compound	symmetry	theory	result	experiment
orthorhombic BiAsS3	Pna21, no. 33	HSE06 hybrid DFT	calculated direct band gap 2.07 eV; calculated energy gap including spin-orbit interaction 1.41 eV	-
orthorhombic perovskite yttrium orthoscandate	-	HSE06 hybrid DFT	calculated direct band gap 6.33 eV	-
trigonal ZnGeTeO6	P312, no. 149	HSE06 hybrid DFT	calculated direct band gap 4.07 eV; calculated energy gap including spin-orbit interaction 3.93 eV	-
monoclinic Sr2ZnAsN	P21/m, no. 11	HSE06 hybrid DFT	calculated direct band gap 1.54 eV; calculated energy gap including spin-orbit interaction 1.50 eV	-
PbTi2O6	C2/m	r2SCAN+U	calculated direct band gap 1.60 eV	-
cubic V2SiO4	Fd-3m, no. 227	r2SCAN+U	calculated direct band gap 2.41 eV	-
Ti3SnO8	Immm	HSE06 hybrid DFT	calculated direct band gap 3.38 eV; calculated energy gap including spin-orbit interaction 3.38 eV	-
NaGeSbTe3	P3m1	HSE06 hybrid DFT	calculated direct band gap 1.35 eV; calculated energy gap including spin-orbit interaction 0.79 eV	-
CuAu-ordered CuInS2	P-4m2	HSE06 hybrid DFT	calculated direct band gap 1.15 eV	CuInS2 (I-42d): band gap = 1.5 eV (optical absorption and thermoreflectance)
Li2CdSnS4	Pmn21	HSE06 hybrid DFT	calculated direct band gap 3.06 eV; calculated energy gap including spin-orbit interaction 3.04 eV	band gap = 3.26 eV (orthorhombic), band gap = 3.26 eV (powder, diffuse reflectance)
orthorhombic RbSn3As3	Pnma, no. 62	HSE06 hybrid DFT	calculated direct band gap 1.19 eV; calculated energy gap including spin-orbit interaction 0.98 eV	-
T2-MgAl2C2	P-3m1	r2SCANh	calculated direct band gap 3.96 eV; calculated density 3.00 g/cm^3; E_compound − E_competing phases -36 meV per atom	-